Computed values

CsKPb2Br6 [Amm2]; PBE+D3(BJ); hole mass (harmonic mean over directions) 0.286 m_e
BaSrPb2O6 [Imm2]; LAK (remark: doubtful); hole mass (harmonic mean over directions) 1.021 m_e
NaCl-type LiI; SCAN; computed widest gap near the Fermi level 5.024 eV; computed gap between filled and empty levels 5.024 eV; vs experimental value: band gap 5.9 eV
TiVO4 [P-421m], (100) surface, 9.1 Å film; PBEsol; mean distance to the nearest neighbour 1.821 Å; distance between the film's outermost nuclei 8.774 Å; shortest distance between two atoms 1.737 Å
quartz-type GeO2, (0001) face, d_slab = 13.3 Å; PBEsol; distance between the film's outermost nuclei 10.79 Å
Al2CrMnO4Cl4 [Fmm2], freestanding sheet, 2-layer-thick film; HSE06 (remark: doubtful); ionization energy 7.9 eV
ZrTi2N3 [P-3m1], (10-10) surface, 10.6 Å film; r²SCAN+rVV10; work function 4.1 eV
H4MnO2BrCl [Cm]; LDA (remark: not the ground state; doubtful); hole mass (harmonic mean over directions) 1.979 m_e
NaKI2 [R-3m], (11-20) face, d_slab = 7.1 Å; PET-OMat-S (machine-learned potential); surface energy 0.2 J/m²
ZrSeTe [P3m1]; r²SCAN+D3(BJ); density of states within about 0.2 eV of the Fermi level 0.092 states/eV per atom
ZrTiCrN3 [Imm2], (010) face, d_slab = 6.6 Å; r2SCAN; density of states within about 0.2 eV of the Fermi level 0.350 states/eV per atom; spin polarisation near the Fermi level 5.70 %; largest spin moment on one atom 3.176 μB
CoNiGe2 [Pmc21], under +2% of biaxial strain in the (100) plane (on the ordered crystal's own axes); r2SCAN; density of states within about 0.4 eV of the Fermi level 0.399 states/eV per atom
NaCl, neutral point defect Cu_i, 32-atom supercell; PBE; largest shift of a host atom 0.313 Å
rock-salt BiY [Fm-3m], (001) face, d_slab = 9.4 Å; WC; computed band gap 0.0 eV; vs experimental value: bulk BiY (Fm-3m): band gap 0 eV (metallic, no gap)
zinc-blende SiGe; PBE; longitudinal speed of sound in a polycrystal 6.284 km/s; transverse speed of sound in a polycrystal 3.852 km/s; elastic Debye temperature 452.4 K
SnPb5S4Se2 [P1], neutral point defect V_Pb (site 2 of 5), 36-atom supercell; PBEsol; mean outward shift of the defect site's first shell of neighbours 0.061 Å; largest shift of a host atom 0.215 Å
In2PSb, slab cut parallel to the (11-20) plane, ~9 Å thick ({110} of the parent cubic lattice), outermost Sb replaced by As; revPBE+D3(BJ); computed band gap 0.9 eV
Fe, (001) film, about 7 Å thick, with Co for the outermost Fe; PBEsol; density of states within about 0.2 eV of the Fermi level 1.021 states/eV per atom; spin polarisation near the Fermi level -55.28 %; largest spin moment on one atom 2.566 μB
orthorhombic CrB, (001) face, d_slab = 14.5 Å; PBEsol (remark: doubtful: differences from other cells or methods may come from unequal k-meshes, smearings or other settings); largest spin moment on one atom 1.093 μB
Au2Pt3Ag [C2], (100) face, d_slab = 7.0 Å; r2SCAN; mean distance to the nearest neighbour 2.756 Å; distance between the film's outermost nuclei 4.953 Å; shortest distance between two atoms 2.673 Å
Cd2MgHgS2Te2 [Cm]; HSE06 (remark: doubtful: it includes the strain energy of another functional's geometry); energy of mixing from CdHgSTe and CdMgSTe in the P3m1 structure -12.06 meV/atom
MgZnCl4 [C2/m], sheet, 1 layer; PBE+D3; computed band gap 4.5 eV
Sc4ZnMgS8 [F-43m]; MACE-MPA-0 (machine-learned potential); transverse speed of sound in a polycrystal 3.047 km/s; elastic Debye temperature 366.1 K
TaNb3C4 [R-3m], (11-20) surface, 4.7 Å film; PBEsol; mean distance to the nearest neighbour 2.160 Å; distance between the film's outermost nuclei 3.163 Å; shortest distance between two atoms 2.101 Å